Simulation summary

formula; space group; case; experimental value; theory; remark; result
Pb4SnS5; I4/mmm; on the lattice of Pb4SnSe5; -; HSE06 hybrid DFT; -; calculated lowest direct band-gap energy E_dir 0.714 eV
Mo2S3Se; P3m1; -; Mo2S3Se (alloy, P63/mmc): optical gap = 1.79 eV (1 layer, photoluminescence); rev-vdW-DF2; -; calculated band-gap energy 0.77 eV
Mn4Au3AgO12; Im-3; -; -; PBE+U; -; largest local spin magnetic moment μ_spin 3.900 μB
scheelite hafnium germanate; -; -; -; HSE06@PBE; -; calculated band-gap energy 6.24 eV
bismuth(III) sulfide; -; free-standing 2D crystal; -; r2SCAN meta-GGA; -; lowest optical phonon frequency at Γ (imaginary shown as negative) 29.35 cm⁻¹
In4AlP3As2; R3m; -; -; PET-OMat-S (machine-learned potential); without LO-TO splitting; top zone-centre optical mode 361 cm⁻¹
SrMg; Pm-3m; -; -; PET-MAD-S 1.6 (machine-learned potential); without LO-TO splitting; top zone-centre optical mode 167 cm⁻¹
yttrium nickel borocarbide; I4/mmm; -3% uniaxial strain parallel to [001]; -; MACE-MPA-0 (machine-learned potential); -; cell volume per atom 10.7 Å³ per atom
Ge6STe5; P1; -; -; DFT (PBEsol); -; cell volume per atom 25.1 Å³ per atom
Li2AlGa2As; P3m1; -; -; PET-OMAD-S (machine-learned potential); -; lowest optical phonon frequency at Γ (imaginary shown as negative) 76.65 cm⁻¹
SnSb2S2Te2; I-4m2; -; -; MACE-MPA-0 (machine-learned potential); -; formation energy -0.07 eV atom⁻¹
IrPtP2F2; P3m1; under 1.5 GPa; -; DFT (PBE); -; DOS within ~0.2 eV of E_F 0.535 states/eV per atom